At the r2SCAN level, Ba₂YO₄ (I4/mmm) shows an ε_2 at 3 eV excluding the intraband (Drude) term of 0.00 and an ε_2 at 5 eV excluding the intraband (Drude) term of 0.09. At the r2SCAN+rVV10 level, Cs2LiLuBi2 (Ibam) shows a mean Bader atomic volume of cesium of 43.2 Å³, a mean Bader atomic volume of lithium of 4.7 Å³, a mean Bader atomic volume of lutetium of 19.9 Å³ and a mean Bader atomic volume of bismuth of 62.8 Å³. According to r2SCAN, HoOsB₄ (Pbam) has a N(E_F) of 0.13 per eV per atom. According to r2SCAN, Cs₂MgGeO₄ (Pc) has an electron effective mass of 0.38 mₑ. According to r2SCAN, Zr₆PtSb₂ (P6̄2m) has an ε_2 at 3 eV excluding the intraband (Drude) term of 13 and an ε_2 at 5 eV excluding the intraband (Drude) term of 9.9. According to r2SCAN, La₂Ir₂Ga (C2/c) has a colour parameter L* of 75, a color coordinate a* of 2, a CIELAB b* (+ yellow, − blue) of 0.00 and a CIELAB chroma of 2. At the r2SCAN+U level, K₄Mn₂O₇ (C2/m) shows a m*_h (9° off [101]) of 5.6 mₑ, a m_h* (∥ b) of 9.6 mₑ and a m*_h (12° off [101̄]) of 19 mₑ. According to r2SCAN, Ca2AgTaO6 (P21/m) has a NN Ta–O separation of 1.94 angstrom, a NN Ag–O separation of 2.01 angstrom and a NN Ca–O separation of 2.29 angstrom. According to r2SCAN+rVV10, Rb₈Au₃Br₄Cl (R3̄m) has a n(Cl 3p) per atom summed over filled states of 5.8 and a centroid of the occupied Cl 3p PDOS (E_VBM = 0) of -1.71 eV. According to r2SCAN+U, RhMoO₄ (I4₁md) has an electron effective mass in the ab plane of 1.2 mₑ and an electron mass parallel to the c-axis of 6.9 mₑ. At the HSE06 level, Na₂AgZrF₈ (Cmmm) shows a theoretical minimum vertical gap between the valence and conduction bands of 3.08 eV. At the r2SCAN level, KIrIn₃ (Pm3̄m) shows a reflectance at a wavelength of 450 nm of 48 %, a reflectance at a wavelength of 550 nm of 45 %, a reflectance at a wavelength of 633 nm of 44 % and a reflectance at a wavelength of 650 nm of 43 %. According to r2SCAN, Li₂Th(AsO₄)₂ (P2₁/c) has a NN As–O separation of 1.65 angstrom, a NN Li–O separation of 1.87 angstrom and a NN Th–O separation of 2.35 angstrom. At the r2SCAN level, CaSnO₃ (Imma) shows a NN Sn–O separation of 2.05 angstrom and a NN Ca–O separation of 2.31 angstrom. At the r2SCAN level, UAu₂ (P6/mmm) shows a V/N of 21 Å^3/atom. Measurements on UAu2 (P6/mmm) find a volume of 20.31 Å³/atom (diffraction). According to r2SCAN, Ni2IrSb (P4/mmm) has a Sb NQCC (absolute value) of 56.3 MHz and a highest pure quadrupole resonance frequency of antimony of 16.9 MHz.